Calculated properties

[r2SCAN+D3(BJ)] TaW2 (Cmmm, #65): calculated bandgap energy = 0.00 eV
[HSE06] Ag3AsO4 (P-43n), +2% biaxial strain in the (001) plane: calculated bandgap energy = 1.23 eV; vs experiment: unstrained Ag3AsO4 (P-43n): band gap 1.6 eV (powder)
[vdW-DF3-opt1] Sc4IrPd3 (P4/mmm, #123): calculated bandgap energy = 0.00 eV
[HSEsol] TiTaWMo (Pmmm, #47): calculated bandgap energy = 0.00 eV
[DD-r2SCANH+SOC] La2SeF2Cl2 (R-3m, #166), +2.4% uniaxial strain along [1-100], other dimensions held: calculated bandgap energy = 4.61 eV
[HSE06] BeCdSi2As4 (I-4), -2.25% uniaxial strain along [001]: calculated bandgap energy = 1.79 eV
[r²SCAN] BaCoPtP2 (I-4m2, #119): calculated bandgap energy = 0.00 eV
[HSEsol] Mg3Pt2ZnGa3 (P-62m, #189): calculated bandgap energy = 0.00 eV
[SCAN+rVV10] 1T-platinum disulphide: calculated bandgap energy = 1.08 eV; vs experiment: band gap 0.95 eV (layer-type structure)
[LDA] LaAgPb (P63mc): calculated bandgap energy = 0.00 eV
[N12-SX] stannic sulfide (R-3m, #166), +1.6% biaxial strain in the (0001) plane, other dimensions held: calculated bandgap energy = 2.23 eV; vs experiment: unstrained SnS2 (2H): band gap 2.18 eV
[HISS] NbFe4Au (F-43m, #216), on the lattice of ZrFe4Au: calculated bandgap energy = 0.00 eV